DFT-HSE06 predicts that nickel diarsenide in C2/c (remark: doubtful: the k-points may have missed a band edge, or a crossing of bands) has a calculated energy band gap of 1.21 eV. When NiAs2 (β, rammelsbergite, marcasite type, Pnnm) is measured, the band gap is 0.05 eV (ceramic, approximate thermal gap from 400-500 K data, sintered sample, resistivity versus temperature).
PBE0 predicts that SrTiO3 in Amm2 has a calculated energy band gap of 4.13 eV. In the lab, SrTiO3 (Pm-3m) shows a band gap of 3.2 eV (298 K).
revTPSS gives spinel mercury thiochromite a calculated energy band gap of 0.00 eV. When it is measured, the optical gap is 1.4 eV (spinel, 298 K).
LAK gives VTaNb2N4 in P3m1 (P3m1 order with 9% unlike pairs) a calculated energy band gap of 0.00 eV.
PBE0 predicts that Ba₂Cl₂CsP in P-6m2 has a calculated energy band gap of 2.58 eV.
revPBE+D3(BJ) predicts that As₄Cu₃Mg₃ in P-43m has a calculated energy band gap of 0.00 eV.
DFT-r2SCAN gives a 2D slab of HfI₂P₂Zr a calculated energy band gap of 1.09 eV.
AM05 gives rock-salt LaS in Fm-3m a calculated energy band gap of 0.00 eV. In experiments on it, the band gap is 0 eV (a metal, no gap).
HSE06@PBE gives smithsonite (zinc(II) carbonate) in R-3c a calculated energy band gap of 5.63 eV.
DFT-HSE06 gives Al₅As₂P₃ in I-4m2 a calculated energy band gap of 2.13 eV.
DFT-PBE gives Cs2PdI2F4 in C2/m (+2.4% biaxial strain in the (010) plane) a calculated energy band gap of 0.81 eV.
DFT-r2SCAN predicts that AsB₂In₂Sb₃ in Pmm2 has a calculated energy band gap of 0.00 eV.
HSE06@PBE predicts that Al₂AsSb in P3m1 (biaxial ε∥ = -1%, (0001) plane) has a calculated energy band gap of 1.00 eV.
PW91 gives half-Heusler yttrium platinum bismuth (+1.6% [001] uniaxial strain, lateral dimensions fixed) a calculated energy band gap of 0.00 eV.
DFT (LDA) predicts that FeB-type titanium monosilicide in Pnma (biaxial ε∥ = +3%, (100) plane) has a calculated energy band gap of 0.00 eV. As measured, unstrained TiSi (Pnma) has a band gap of 0 eV (metallic, no gap).
DFT-r2SCAN gives CuIn in P4/mmm (relaxed from Cmmm) a calculated energy band gap of 0.00 eV.
GW (G0W0@LDA) gives fluorite calcium difluoride (fixed CdF₂ cell) a calculated energy band gap of 10.81 eV. As measured, unstrained CaF2 (Fm-3m) has a band gap of 12.0 eV (298 K).
DFT-r2SCAN gives GaIn₅N₆ in Cm a calculated energy band gap of 0.00 eV.
WC predicts that anatase (titanium(IV) oxide) (external pressure of 9 GPa) has a calculated energy band gap of 2.02 eV. Experimentally, TiO2 (anatase, I41/amd) at ambient pressure has a band gap of 3.2 eV (bulk).
DFT-PBE predicts that Hf₂Si₄TiZr in Pm (biaxial ε∥ = -0.75%, (100) plane) has a calculated energy band gap of 0.00 eV.
DFT-HSE06 gives BaBe₃O₄ in P-62c (fixed SrBe₃O₄ cell) a calculated energy band gap of 6.01 eV.
HSE06@PBE predicts that Al₂Ga₆Se₇Te in P3m1 (biaxial ε∥ = +0.5%, (10-10) plane) has a calculated energy band gap of 1.16 eV.
RPBE predicts that GeN₄Si₂ in P2₁/m has a calculated energy band gap of 3.45 eV.
GW (G0W0@PBE) gives barium dichloride in P-62m a calculated energy band gap of 6.76 eV.